DFT results

With r2SCAN, we obtain for CeGa2 (space group P6/mmm) a magnetic moment per atom of 0.36 μB/atom. Measurements on it find a saturation moment per atom of 0.4667 μB.

With r2SCAN, we obtain for the (100) UVC$_2$ surface (space group Pnma, no. 62) (film thickness 8.3 Å) (remark: doubtful: the cell isn't fully relaxed) a magnetic moment per atom of 0.46 μB/atom.

Calculations on the (001) A15 Fe surface (film thickness 7.2 Å) with HSE06 yield a magnetic moment per atom of 2.98 μB/atom.

With LDA+U, we obtain for an atomically thin sheet of PuI$_3$ (space group Cmcm, no. 63) (2 ML) a magnetic moment per atom of 1.25 μB/atom.

With PBEsol, we obtain for the (101) surface of Ti4NbCo5 (space group P4/mmm) (11.4 Å film) (remark: doubtful) a magnetic moment per atom of 0.25 μB/atom.

Calculations on the (110) ZrTi$_2$Fe$_3$ surface (space group P4/mmm, no. 123) (film thickness 4.2 Å) with r2SCAN (remark: doubtful) yield a magnetic moment per atom of 0.45 μB/atom.

Calculations on IrCo$_2$Ni$_2$Al$_5$ (space group P4mm, no. 99) with r2SCAN yield a magnetic moment per atom of 0.15 μB/atom.

With HSE06, we obtain for Mn$_3$Sn (space group P6$_3$/mmc, no. 194) a magnetic moment per atom of 2.64 μB/atom.

With HSEsol, we obtain for the (0001) surface of Ta2NbCo9 (space group R-3m) (12.3 Å film) a magnetic moment per atom of 0.67 μB/atom.

Calculations on the (010) Sc$_3$RhCo$_2$Ge$_3$ surface (space group Amm2, no. 38) (film thickness 5.5 Å) with r2SCAN yield a magnetic moment per atom of 0.36 μB/atom.

Calculations on the (110) NiBiO$_4$ surface (space group I4$_1$md, no. 109) (film thickness 4.7 Å) with PBEsol yield a magnetic moment per atom of 0.17 μB/atom.

Calculations on a (001) film of RuFeIr3 (about 10 Å thick (on the ordered crystal's own axes), with Pt for the outermost Ir) with vdW-DF-C09 yield a magnetic moment per atom of 0.35 μB/atom.

Calculations on Co4PtNi8 (space group C2/m) with HSE12s (remark: doubtful: the cells may be in different spin or electronic states, so their differences needn't come from the stated change) yield a magnetic moment per atom of 1.26 μB/atom.

Calculations on a thin (0001)-oriented layer of Rh$_2$Pd$_3$ (film thickness ~11 Å, {111}-oriented with respect to the parent cubic axes, Co in place of the outermost Rh) with r2SCAN yield a magnetic moment per atom of 0.99 μB/atom.

With r2SCAN+rVV10, we obtain for the (110) surface of Fr2Ni3S4 (space group Fmmm) (10.1 Å film) a magnetic moment per atom of 0.11 μB/atom.

Calculations on OsHBr$_2$Cl$_4$ (space group C2/m, no. 12) with mBEEF yield a magnetic moment per atom of 0.38 μB/atom.

Calculations on Ba$_2$TiMnSe$_6$ (space group P$\bar{3}$m1, no. 164) with optB88-vdW yield a magnetic moment per atom of 0.28 μB/atom.

Calculations on the (010) surface of MgLa2IrO6 (space group P21/c) (8.4 Å film) with HISS yield a magnetic moment per atom of 0.10 μB/atom.

Calculations on orthorhombic CeGaO3 (space group Pnma, orthorhombic) with BLYP yield a magnetic moment per atom of 0.20 μB/atom.

With vdW-DF-C09, we obtain for Rh$_7$Ni$_2$ (space group P$\bar{3}$1m, no. 162) a magnetic moment per atom of 0.13 μB/atom.

Calculations on the (10$\bar{1}$0) Mn$_2$Ga$_2$Sn surface (space group P$\bar{3}$m1, no. 164) (film thickness 11.3 Å) with PBEsol yield a magnetic moment per atom of 0.99 μB/atom.

Calculations on the (110) TiVO$_4$ surface (space group Pmma, no. 51) (film thickness 5.3 Å) with r2SCAN yield a magnetic moment per atom of 0.17 μB/atom.

With r2SCAN+rVV10, we obtain for Co$_6$Ge$_2$Si (space group P$\bar{6}$2m, no. 189) a magnetic moment per atom of 0.77 μB/atom.

Calculations on the (100) Li$_3$UO$_4$ surface (space group I4/mmm, no. 139) (film thickness 8.9 Å) with r2SCAN yield a magnetic moment per atom of 0.12 μB/atom.

Calculations on GdTlSe2 (space group R-3m) with PBEsol yield a magnetic moment per atom of 1.75 μB/atom.

Calculations on RuCo2Ni2Al5 (space group P4mm) with HSE12s yield a magnetic moment per atom of 0.27 μB/atom.

Calculations on Hf$_2$NbMn$_3$ (space group P4/mmm, no. 123) with rVV10 yield a magnetic moment per atom of 0.21 μB/atom.

Calculations on a thin (010)-oriented layer of Co$_5$Pt$_6$Cu (~11 Å slab cut parallel to {110} of the tetragonal parent structure, with Ir occupying the outermost Co sites) with PBEsol yield a magnetic moment per atom of 0.59 μB/atom.

Calculations on Co$_4$Pd$_2$Ni (space group R3m, no. 160) with r2SCAN yield a magnetic moment per atom of 1.28 μB/atom.

With r2SCAN, we obtain for the (001) NiPt surface (space group I4$_1$/amd, no. 141) (film thickness 3.8 Å) a magnetic moment per atom of 0.69 μB/atom.

With PBEsol, we obtain for the (010) double perovskite MgNd$_2$TiO$_6$ surface (film thickness 8.4 Å) a magnetic moment per atom of 0.60 μB/atom.

Calculations on a (001) film of YFe4Sn6 (about 9 Å thick (on the ordered crystal's own axes)) with r2SCAN yield a magnetic moment per atom of 0.84 μB/atom.